{"compound": "Li5PO", "space_group": "P4/mmm", "method": "r2SCAN meta-GGA", "volume [Å^3/atom]": 10.9}
{"compound": "MnAgF6", "space_group": "R-3", "method": "GGA-PBEsol", "largest atomic spin magnetic moment [Bohr magnetons]": 2.477}
{"compound": "titanium tritelluride", "space_group": "P4/mmm", "system": "under biaxial strain of +2% in the (110) plane, other dimensions fixed", "method": "GGA-PBEsol", "density of states within about 0.2 eV of the Fermi energy [states/eV per atom]": 1.005, "average Fermi velocity [10⁵ m/s]": 4.190, "spin polarization near EF [%]": 65.97, "largest atomic spin magnetic moment [Bohr magnetons]": 1.515, "average in-plane normal stress (+ tensile, − compressive) [GPa]": 2.814}
{"compound": "InSeI", "space_group": "P3m1", "method": "HSE06+D3", "calculated density [g/cm^3]": 5.588, "mean distance to the closest neighbouring atom [Å]": 2.800, "a-axis lattice constant [Å]": 4.037, "c [Å]": 6.752, "average distance from the I site to its 3 nearest neighbors [Å]": 3.083, "lab value": "InSeI (tetragonal, I41/a): density 4.69 g/cm³ (experimental density, not X-ray)"}
{"compound": "CrNiF6", "space_group": "R-3", "system": "-1% biaxial strain in the (0001) plane", "method": "r²SCAN+rVV10", "volume [Å^3/atom]": 10.9}
{"compound": "indium arsenide", "space_group": "P-6m2", "method": "WC", "density of states within about 0.2 eV of the Fermi energy [states/eV per atom]": 0.530}
{"compound": "Co2NiCu", "space_group": "P21/m", "method": "PET-OMat-S (machine-learned potential)", "modulus of rigidity (Hill average) [GPa]": 78.64, "Hill-averaged Young's modulus [GPa]": 206.3, "Poisson's ratio (Voigt–Reuss–Hill average)": 0.312, "polycrystalline longitudinal elastic wave velocity vl [km/s]": 5.647, "transverse acoustic velocity vT in polycrystalline form [km/s]": 2.953, "θD^el [K]": 441.5}
{"compound": "RhSn2", "space_group": "Cmce", "system": "+2% strain applied along the [100] axis", "method": "GGA-PBEsol", "remark": "doubtful: the average over energy may be far from the value at the Fermi level itself, and can even change the other way", "density of states within about 0.4 eV of the Fermi energy [states/eV per atom]": 0.375}
{"compound": "TiFe2In", "space_group": "P4/mmm", "system": "spins up-up-down-down", "method": "DFT-LDA", "density of states within about 0.4 eV of the Fermi energy [states/eV per atom]": 1.211, "largest atomic spin magnetic moment [Bohr magnetons]": 0.388}
{"compound": "Ge5Si3C6", "space_group": "Cm", "system": "(001) biaxial strain, ε = -1%", "method": "GFN1-xTB (tight binding)", "density of states within about 0.4 eV of the Fermi energy [states/eV per atom]": 0.132}
{"compound": "PbZn2O3", "space_group": "Immm", "method": "vdW-DF-cx", "remark": "without LO-TO splitting", "top zone-centre optical mode [1/cm]": 523}
{"compound": "CoPt12Ni3", "space_group": "P4/mmm", "method": "EAM (force field)", "wavenumber of the lowest-lying optical phonon at the Brillouin zone centre (negative if imaginary) [1/cm]": 47.11}
{"compound": "C2H6Zn", "space_group": "P21/c", "system": "on the lattice of C2H6Hg", "method": "HSE06+D3(BJ)", "calculated min. direct gap [eV]": 5.473}
{"compound": "CaBeP2Te3Se3", "space_group": "P1", "method": "PET-MAD-S 1.6+D3(BJ) (machine-learned potential)", "E_form [eV atom⁻¹]": -0.53}
{"compound": "Pd4NiAuSn2", "space_group": "Pmmm", "method": "MS1", "remark": "doubtful: it includes the strain energy of another functional's geometry", "E_form [eV atom⁻¹]": -0.40}
{"compound": "TlVF8", "space_group": "Amm2", "system": "+1% uniaxial strain along [001]", "method": "HSE06 hybrid DFT", "calculated energy band gap [eV]": 3.18}
{"compound": "cubic perovskite sodium tantalate", "method": "mBJ+SOC", "electron band mass [m_0]": 0.52}
{"compound": "C4S6", "space_group": "P21/c", "method": "DSH", "calculated min. direct gap [eV]": 2.838}
{"compound": "NiAs-type titanium monotelluride", "system": "under 1.5 GPa", "method": "GGA-PBEsol", "volume [Å^3/atom]": 20.1, "lab value": "TiTe (P63/mmc) at ambient pressure: volume 20.34 Å³/atom (diffraction)"}
{"compound": "La3FeAl2O9", "space_group": "Cmmm", "system": "-1.6% strain applied along the [010] axis", "method": "GGA-PBEsol", "remark": "doubtful", "volume [Å^3/atom]": 10.7}
{"compound": "zinc metasilicate", "space_group": "R32", "method": "GGA-PBEsol", "a-axis lattice constant [Å]": 4.916, "c [Å]": 12.77, "calculated density [g/cm^3]": 5.271, "mean distance to the closest neighbouring atom [Å]": 1.838, "shortest O nearest-neighbour distance [Å]": 1.789, "largest O–ligand distance in the first coordination shell [Å]": 1.946, "lab value": "ZnSiO3 (ilmenite, R-3): density 5.253 g/cm³ (X-ray density, powder X-ray diffraction)"}
{"compound": "Fe3Ge", "space_group": "Pm-3m", "system": "under biaxial strain of +3% in the (001) plane, other dimensions fixed", "method": "TM", "density of states within about 0.2 eV of the Fermi energy [states/eV per atom]": 0.739, "average Fermi velocity [10⁵ m/s]": 2.999, "spin polarization near EF [%]": -9.76, "largest atomic spin magnetic moment [Bohr magnetons]": 2.364, "energy relative to the unstrained structure [meV per atom]": 25.04, "average in-plane normal stress (+ tensile, − compressive) [GPa]": 9.965, "lab value": "unstrained Fe3Ge (Pm-3m): ordered moment 2.2 μB (for Fe, magnetization and Mossbauer spectroscopy)"}
{"compound": "B19 TiPd", "space_group": "Pmma", "system": "+1% strain applied along the [001] axis", "method": "MACE-MPA-0 (machine-learned potential)", "volume [Å^3/atom]": 15.6, "lab value": "unstrained TiPd (Pm-3m): volume 16.08 Å³/atom (diffraction)"}
{"compound": "Tl2MnSiTe4", "space_group": "I-42m", "method": "SevenNet-l3i5 (machine-learned potential)", "E_form [eV atom⁻¹]": -0.22}
{"compound": "silver arsenate", "space_group": "R3c", "system": "-0.5% strain applied along the [11-20] axis", "method": "CAM-B3LYP", "calculated energy band gap [eV]": 4.48, "lab value": "Ag3AsO4 (P-43n): optical gap 1.55 eV (from a Tauc plot for direct transitions, at an unstated temperature, by diffuse reflectance, on a powder)"}
{"compound": "Nb3VAu2", "space_group": "P1", "method": "DFT-LDA", "density of states within about 0.2 eV of the Fermi energy [states/eV per atom]": 0.690}
{"compound": "HgCoS2", "space_group": "P63/mmc", "method": "MACE-MPA-0 (machine-learned potential)", "remark": "doubtful: it relaxed to a cell whose proportions differ from the given one's by over 8%", "wavenumber of the lowest-lying optical phonon at the Brillouin zone centre (negative if imaginary) [1/cm]": 13.02}
{"compound": "PbBi2HfO6", "space_group": "R3", "method": "GGA-PBEsol", "remark": "doubtful: two programs disagree under PBEsol", "transverse acoustic velocity vT in polycrystalline form [km/s]": 1.291, "θD^el [K]": 174.9}
{"compound": "Cd2Zn3S3Se2", "space_group": "R3m", "system": "+0.8% strain applied along the [0001] axis", "method": "GGA-PBEsol", "volume [Å^3/atom]": 22.8}
{"compound": "Co6Al5Ga3", "space_group": "Pm", "system": "Pm ordered phase, 75% dissimilar pairs", "method": "r2SCAN meta-GGA", "E_form [eV atom⁻¹]": -0.33}
{"compound": "SrSnZr2O6", "space_group": "R3", "method": "GGA-PBEsol", "modulus of rigidity (Hill average) [GPa]": 34.13, "Hill-averaged Young's modulus [GPa]": 89.58, "elastic tensor component C11 [GPa]": 189.5, "elastic tensor component C12 [GPa]": 103.6, "elastic tensor component C13 [GPa]": 57.31}
{"compound": "BaLa2Nb2O9", "space_group": "I4/mmm", "method": "rev-vdW-DF2", "median of the energy distribution of optical transitions [eV]": 7.097}